With DFT-PBEsol, we obtain for a slab cut parallel to the (11-20) plane of lithium bromide (about 8 Å thick, with F for the outermost Br) an average distance from each atom to its closest neighbor of 2.001 Å, a geometric thickness (center to center of the outermost atoms) of 4.345 Å and a separation between a replacement atom and the closest atom in the rest of the thin film of 1.816 Å.

Calculations on a neutral missing Zn atom (5-fold site) in Ca2Zn3GaGe4 [P-4m2] (30-atom cell) with DFT-HSE06 yield an electronic density of states near the Fermi level (within about 0.4 eV) of 0.215 states/eV per atom.

With DFT-PBEsol, we obtain for HfMoCN [P31m] an electronic density of states near the Fermi level (within about 0.4 eV) of 0.438 states/eV per atom.

With r2SCAN+D3(BJ), we obtain for Nb incorporated on the Zr sublattice in Ba2ZrTiO6 [P4mm] (1 in 4) a theoretical widest DOS gap near the Fermi level EF of 2.780 eV and a theoretical energy separation between the highest filled and lowest empty states of 0.000 eV. Experimentally, undoped Ba2ZrTiO6 (alloy, Pm-3m) has a band gap of 3.3 eV (diffuse reflectance).

With DFT-r2SCAN, we obtain for MgCuSb [P6_3mc] a lattice parameter a of 4.338 Å, a c-axis lattice parameter of 7.181 Å, a calculated density of 5.947 g/cm^3, an average distance from each atom to its closest neighbor of 2.674 Å and a minimum distance between any two atoms of 2.668 Å.

Calculations on Bi substituting for Se (site 2 of 6) in In3AlSe6 [Cm] (1 in 18) with r2SCAN+D3(BJ) yield a theoretical energy separation between the highest filled and lowest empty states of 0.000 eV.

With optB86b-vdW, we obtain for TiNbSb [P4/nmm] an electronic density of states near the Fermi level (within about 0.2 eV) of 0.592 states/eV per atom.

With DFT-r2SCAN, we obtain for Cu incorporated on the Ir sublattice in ZrIrRhIn [I-4m2] (1 in 8) a lattice parameter a of 4.368 Å, a c-axis lattice parameter of 7.120 Å, an average bond length at the dopant site (12 nearest neighbors) of 2.905 Å and a change in average atomic volume of -0.021 %.